Computed values

With DD-r2SCANH, we obtain for O1-nickel(IV) oxide (#164) a calculated max. energy gap near E_F of 2.256 eV and a calculated highest occupied to lowest unoccupied eigenvalue gap of 2.256 eV.
Measurements on undoped MoO3 (orthorhombic alpha-MoO3, Pnma) find a band gap of 3.2 eV. Calculations on Ge incorporated on the Mo sublattice (site 2 of 2) in β′-molybdic anhydride (1 in 8) with DFT-r2SCAN yield a calculated max. energy gap near E_F of 1.233 eV and a calculated highest occupied to lowest unoccupied eigenvalue gap of 1.233 eV.
With DFT-HSE06, we obtain for Sr incorporated on the Na sublattice in Ag3 Na1 Se4 Zr1 (#215) (1 in 4) a calculated max. energy gap near E_F of 2.033 eV and a calculated highest occupied to lowest unoccupied eigenvalue gap of 0.000 eV.
With DFT-HSE06, we obtain for Se incorporated on the F sublattice in Cs2 F6 Ga1 Rb1 (#225) (1 in 18) a calculated max. energy gap near E_F of 4.155 eV, a calculated highest occupied to lowest unoccupied eigenvalue gap of 0.000 eV, a total magnetic moment per cell of 1 μ_B and a largest on-site spin moment of 0.645 μ_B.
Calculations on Sn incorporated on the Ca sublattice in calcium metagermanate perovskite (#62) (1 in 8) with DFT-HSE06 (remark: doubtful) yield a calculated max. energy gap near E_F of 1.862 eV.
With DFT (LDA), we obtain for Te incorporated on the P sublattice (site 2 of 2) in As2 Ga3 P1 (#156) (25% Te) a calculated max. energy gap near E_F of 0.285 eV and a calculated highest occupied to lowest unoccupied eigenvalue gap of 0.000 eV.
Calculations on Zr incorporated on the La sublattice in Ge1 La1 O5 Sc1 (#15) (1 in 4) with DFT-HSE06 yield a calculated max. energy gap near E_F of 3.709 eV, a calculated highest occupied to lowest unoccupied eigenvalue gap of 1.745 eV, a total magnetic moment per cell of 1 μ_B and a largest on-site spin moment of 0.433 μ_B.
With r2SCANh, we obtain for Ga4 In4 Se7 Te1 (#6) a calculated max. energy gap near E_F of 1.392 eV and a calculated highest occupied to lowest unoccupied eigenvalue gap of 1.392 eV.